TPSS run on Pb2FeTaO6 [P4/mmm] (remark: not the ground state) finished: density of states within about 0.2 eV of the Fermi level = 0.254 states/eV per atom, spin polarisation near the Fermi level = -51.98 %, largest spin moment on one atom = 3.657 μB [experiment: Pb2FeTaO6 (alloy, R3m): ordered moment 3.08 μB (for Fe, 10 K, neutron powder diffraction)]
vdW-DF-cx run on MnFeZn4 [Immm], +3.38% [100]/[001] shear strain finished: density of states within about 0.2 eV of the Fermi level = 0.572 states/eV per atom, spin polarisation near the Fermi level = -44.22 %, largest spin moment on one atom = 3.168 μB
LDA run on Al4BN4As [R3m], under an applied pressure of 1 GPa finished: density of states within about 0.2 eV of the Fermi level = 0.087 states/eV per atom
HSE run on Zr2MnZn [P4/mmm], at 7.5 GPa finished: density of states within about 0.2 eV of the Fermi level = 0.589 states/eV per atom, mean Fermi velocity = 3.862 10⁵ m/s
SCAN+rVV10 run on Ir7Ge [Fm-3m] finished: density of states within about 0.2 eV of the Fermi level = 0.686 states/eV per atom
GGA-PBEsol run on UPt2Sn [P63/mmc], +2.4% biaxial (0001) strain at constant perpendicular cell length finished: density of states within about 0.2 eV of the Fermi level = 1.744 states/eV per atom, spin polarisation near the Fermi level = 48.03 %, largest spin moment on one atom = 1.373 μB, energy relative to the unstrained cell = 23.17 meV/atom, mean in-plane stress, positive in tension = 6.698 GPa
HSE06+D3(BJ) run on HfTe [P4/nmm], +2.4% biaxial strain parallel to (001) (remark: doubtful: it relaxed to a cell whose proportions differ from the given one's by over 8%) finished: density of states within about 0.2 eV of the Fermi level = 0.335 states/eV per atom, mean Fermi velocity = 3.659 10⁵ m/s, energy relative to the unstrained cell = 15.95 meV/atom, mean in-plane stress, positive in tension = 5.057 GPa
SG4 run on ZnY2Pd3 [P4/mmm], -2% biaxial strain parallel to (001) (remark: doubtful: the k-mesh, or the interpolation on it, may be too coarse) finished: density of states within about 0.2 eV of the Fermi level = 0.539 states/eV per atom, energy relative to the unstrained cell = 4.645 meV/atom, mean in-plane stress, positive in tension = -1.224 GPa
rVV10 run on Ti4AlGaC2 [P-6m2] finished: density of states within about 0.2 eV of the Fermi level = 0.359 states/eV per atom
LAK run on Ta2Nb2VC5 [R3m], +0.75% biaxial strain parallel to (0001) finished: density of states within about 0.2 eV of the Fermi level = 0.364 states/eV per atom
r²SCAN+rVV10 run on PdPtCu2O4 [P2/m], -2% uniaxial strain along [001] finished: density of states within about 0.2 eV of the Fermi level = 0.696 states/eV per atom
GGA-PBEsol run on CsBe4Bi3 [P4/mmm] finished: density of states within about 0.2 eV of the Fermi level = 0.085 states/eV per atom, shear modulus (Hill average) = 12.42 GPa, Young's modulus (Hill average) = 32.99 GPa, elastic constant C11 = 65.17 GPa, elastic constant C12 = 12.08 GPa, elastic constant C13 = 22.47 GPa
r²SCAN run on MnFe3B4 [Pmm2] finished: density of states within about 0.2 eV of the Fermi level = 0.425 states/eV per atom, spin polarisation near the Fermi level = -33.44 %, largest spin moment on one atom = 2.505 μB
r²SCAN run on Co4Pt5Ni [P4/mmm], under an applied pressure of 1.5 GPa finished: density of states within about 0.2 eV of the Fermi level = 0.850 states/eV per atom, spin polarisation near the Fermi level = -63.68 %, largest spin moment on one atom = 2.166 μB
r²SCAN run on Ti4WC4N [R-3m] finished: density of states within about 0.2 eV of the Fermi level = 0.326 states/eV per atom
LDA run on CaPt2GaPb [P4/nmm], -2.4% biaxial (001) strain at constant perpendicular cell length finished: density of states within about 0.2 eV of the Fermi level = 0.469 states/eV per atom
AM05 run on V3Ir2 [P4/mmm] finished: density of states within about 0.2 eV of the Fermi level = 0.984 states/eV per atom
LDA run on Mg2Sc6O [Fm-3m], at 4.5 GPa finished: density of states within about 0.2 eV of the Fermi level = 1.021 states/eV per atom
LDA run on AgZnIn2 [R-3m], -2.4% biaxial strain parallel to (0001) finished: density of states within about 0.2 eV of the Fermi level = 0.304 states/eV per atom, mean Fermi velocity = 9.669 10⁵ m/s
r²SCAN run on Tl2PdSe2 [Immm], keeping the K2PdSe2 lattice finished: density of states within about 0.2 eV of the Fermi level = 0.096 states/eV per atom
r²SCAN run on Na2CuSnCl6 [R3], under an applied pressure of 0.5 GPa finished: density of states within about 0.2 eV of the Fermi level = 0.205 states/eV per atom
vdW-DF2 run on ordered VS1.5Se0.5 [P3m1], keeping the Cr2S3Se lattice finished: density of states within about 0.2 eV of the Fermi level = 0.370 states/eV per atom, spin polarisation near the Fermi level = -51.05 %, largest spin moment on one atom = 0.863 μB
r²SCAN run on Sr2Cu3GaSn4 [P-4m2] (remark: doubtful) finished: density of states within about 0.2 eV of the Fermi level = 0.364 states/eV per atom
HSE06+D3(BJ) run on Br [I4/mmm] finished: density of states within about 0.2 eV of the Fermi level = 0.330 states/eV per atom, mean Fermi velocity = 16.61 10⁵ m/s
r²SCAN run on Mn3Sn [P63/mmc] finished: density of states within about 0.2 eV of the Fermi level = 0.792 states/eV per atom, spin polarisation near the Fermi level = -53.59 %, largest spin moment on one atom = 3.828 μB [experiment: ordered moment 3 μB (for Mn, by neutron diffraction)]
GGA-PBEsol run on Ga3Cd2 [R-3m] (remark: doubtful) finished: density of states within about 0.2 eV of the Fermi level = 0.353 states/eV per atom
r²SCAN run on Co2PdFe4 [I4mm] finished: density of states within about 0.2 eV of the Fermi level = 0.481 states/eV per atom, spin polarisation near the Fermi level = -52.48 %, largest spin moment on one atom = 3.010 μB
HSE run on TiIr [P4/mmm], uniaxial strain ∥ [110]: +0.8% finished: density of states within about 0.2 eV of the Fermi level = 0.586 states/eV per atom, mean Fermi velocity = 5.736 10⁵ m/s, energy relative to the unstrained cell = 0.563 meV/atom, uniaxial stress, positive in tension = 1.454 GPa
GGA-PBEsol run on Rh8Ni [I4/mmm] finished: density of states within about 0.2 eV of the Fermi level = 1.522 states/eV per atom
r²SCAN+D4 run on Al4NP2As [Pmm2] finished: density of states within about 0.2 eV of the Fermi level = 0.013 states/eV per atom
r²SCAN+rVV10 run on WV2S4Se2 [P3m1] finished: density of states within about 0.2 eV of the Fermi level = 0.234 states/eV per atom, spin polarisation near the Fermi level = -48.39 %, largest spin moment on one atom = 1.031 μB
v2-sregTM run on HfCuIn [P-62m] finished: density of states within about 0.2 eV of the Fermi level = 0.332 states/eV per atom